Simulation summary

trigonal TiSiC2 (P3m1) by PBE => mass per unit volume 3.521 g/cc, average nearest-neighbor distance ⟨dNN⟩ 1.926 Å, lattice constant a 3.249 Å, unit-cell parameter c 5.158 Å, average distance from the Ti site to its 4 nearest neighbors 2.016 Å
SnPtS4 (P-3m1) by PET-OMAD-S+D3(BJ) (machine-learned potential) (remark: doubtful: it relaxed to a cell whose proportions differ from the given one's by over 8%) => single-crystal elastic constant C44 29.44 GPa, ν_VRH 0.274
tetragonal Ge5SiN8 (I-4), (001) biaxial strain, ε = +1.2% by PBEsol (remark: doubtful) => mh* (harmonic average over directions) 1.429 m_e
orthorhombic Mn2NiGaAl4 (Pmmm) by r2SCAN => density of states N(E) averaged over approximately EF ± 0.2 eV 0.362 states/eV per atom, spin polarization near the Fermi level -8.33 %, largest on-site spin moment 3.012 μ_B
trigonal GeSSe (P3m1) by LDA => bulk modulus B0 43 GPa
Bi2O2S (R-3m), on the lattice of Bi2O2Se by PBE+D3(BJ) => theoretical electronic band gap 1.29 eV
zinc-blende InP (F-43m), -3% biaxial strain in the (001) plane by GFN1-xTB (tight binding) => volume per atom 26.0 Å³/atom [observed: unstrained InP (F-43m): volume 25.03 Å³/atom (diffraction)]
monoclinic Ga5AlP5As (Cm), (001) biaxial strain, ε = -0.5% by LDA => volume per atom 20.1 Å³/atom
hexagonal In2GaAlS6 (P-6m2), P = 1 GPa by PBEsol => CBM effective mass 0.10 m_e
SiGe (P21/m), -1.2% biaxial strain in the (001) plane by PBEsol => E_strain 3.644 meV/atom, ⟨σ∥⟩ (tension positive) -2.260 GPa
zinc-blende copper(I) bromide, uniaxial ε_[110] = +1.6%, ε⊥ = 0 by PBEsol => average nearest-neighbor distance ⟨dNN⟩ 2.432 Å, distance from copper to the closest atom in its first coordination shell 2.432 Å, longest Cu–X distance (X = first-shell neighbor) 2.434 Å
Lu2AlAs3 (P-6m2) by PBEsol => density of states N(E) averaged over approximately EF ± 0.2 eV 0.182 states/eV per atom